* CsRbSnI6 [P4/nmm]: DFT-PBEsol maximum zone-centre phonon frequency ω<sub>max</sub> of the modelled cell 159.0 1/cm, ΔE vs. F-43m order -0.402 meV atom⁻¹
* VZrPbSrO<sub>6</sub> [F-43m, #216]: DFT-PBEsol formation energy from the elements -2.66 eV per atom
* SnLu<sub>2</sub>Se [R-3m, #166]: AM05 N(E) within ~0.2 eV of E<sub>F</sub> 0.443 states/eV per atom, mean magnitude of the group velocity on the Fermi surface 4.366 10⁵ m/s
* C10H20MgO12 [P-1], at 0.5 GPa: DFT-r2SCAN electron effective mass m* 2.03 m_e
* Zn<sub>2</sub>PbSeTe<sub>2</sub> [P3m1, #156], 2 GPa: PET-OMAD-S (machine-learned potential) atomic volume 29.2 Å³/atom
* MoV<sub>2</sub>O<sub>8</sub> [Cmm2, #35]: PBEsol0 optical absorption threshold at 10 per micron 4.112 eV, reflectivity at 589 nm 16.84 %, RI at 589 nm 2.392, Im(ñ) at 589 nm 0.000, RI at 193 nm 2.088, Im(ñ) at 193 nm 1.989
* Ni<sub>2</sub>Co<sub>3</sub>Mn<sub>3</sub> [Immm, #71]: DFT-HSE06 N(E) within ~0.2 eV of E<sub>F</sub> 0.206 states/eV per atom, spin polarization near the Fermi level -0.48 %, maximum local spin moment 3.671 Bohr magnetons
* HfCdMgO<sub>4</sub> [Imma, #74], at the lattice parameters of MgZnHfO<sub>4</sub>: DFT-HSE06 theoretical E<sub>gap</sub> 4.81 eV
* CTe<sub>2</sub> [Pbcn, #60], -1.2% isotropic strain within the (001) plane: TASK theoretical minimum direct band gap 1.522 eV
* RuIrAg3Al5 [Cm]: r2SCAN+SOC (remark: doubtful: it includes the strain energy of another functional's geometry) formation energy from the elements -0.31 eV per atom
* Cr4Cd2CAs [P-3m1]: DFT-r2SCAN (remark: not the ground state; doubtful) bulk modulus 157 GPa
* Sb<sub>2</sub>Te<sub>3</sub> [R-3c, #167], [1-100] axis strained uniaxially by -2%: DFT-PBEsol atomic volume 34.9 Å³/atom [measured: unstrained Sb2Te3 (R-3m): volume = 31.24 Å³/atom (diffraction)]
* Pt<sub>3</sub>Cu<sub>5</sub> [P4/mmm, #123]: EAM (force field) (remark: without LO-TO splitting) highest phonon wavenumber at q = 0 (without LO–TO splitting) 256 1/cm
* Sn<sub>2</sub>Cu<sub>5</sub>Au [Pmm2, #25]: DFT (LDA) N(E) within ~0.2 eV of E<sub>F</sub> 0.263 states/eV per atom
* Zn<sub>2</sub>SSe [R3m, #160], 4.5 GPa: DFT-r2SCAN a 3.834 Å, unit-cell parameter c 18.82 Å, ρ 5.027 g cm⁻³, mean nearest-neighbour distance 2.319 Å, shortest Zn–neighbor distance in the first coordination shell 2.287 Å, distance from Zn to its farthest first-shell neighbor 2.408 Å
* In<sub>3</sub>Au<sub>3</sub>Ag<sub>3</sub>Cu [P3m1, #156]: DFT (LDA) N(E) within ~0.2 eV of E<sub>F</sub> 0.349 states/eV per atom
* Pt<sub>2</sub>WMoNbSi<sub>6</sub> [P1, #1], P1 ordering, 100% unlike pairs: DFT-r2SCAN ΔE vs. Cm order 0.367 meV atom⁻¹
* SnZnNa<sub>2</sub>Se<sub>4</sub> [Fmm2, #42]: r2SCAN+rVV10 (remark: doubtful: it includes the strain energy of another functional's geometry) energy difference ΔE with respect to the I-42m arrangement having 100% dissimilar-atom pairs 21.90 meV atom⁻¹
* PtNi<sub>3</sub>Pd<sub>8</sub> [P1, #1], uniaxially strained by +1.6% along [100], zero transverse strain: PET-OMat-S (machine-learned potential) E(ε) − E(0) 2.377 meV atom⁻¹, uniaxial stress (tension positive) 3.230 GPa
* GaInN<sub>2</sub> [P-3m1, #164]: DFT (LDA) atomic volume 12.7 Å³/atom
* CuSbF<sub>6</sub> [R-3, #148]: HSE06+D3(BJ) maximum local spin moment 0.001 Bohr magnetons
* SnRhSc [Pnma, #62]: DFT-r2SCAN ρ 7.607 g cm⁻³, mean nearest-neighbour distance 2.682 Å, a 6.824 Å, lattice parameter b 4.484 Å, unit-cell parameter c 7.606 Å, average of the 4 shortest interatomic distances from the Sn site 2.646 Å
* NiZr<sub>3</sub>O [Cmcm, #63], [100] axis strained uniaxially by +0.5%: DFT-r2SCAN theoretical E<sub>gap</sub> 0.00 eV
* NbHf<sub>2</sub>S<sub>3</sub>Te<sub>3</sub> [P3m1, #156], -3% isotropic strain within the (0001) plane: PBEsol+DMFT maximum dynamically screened moment of a d shell in the paramagnetic state 0.261 Bohr magnetons, largest instantaneous d-shell magnetic moment 1.753 Bohr magnetons, quasiparticle mass renormalisation 1.105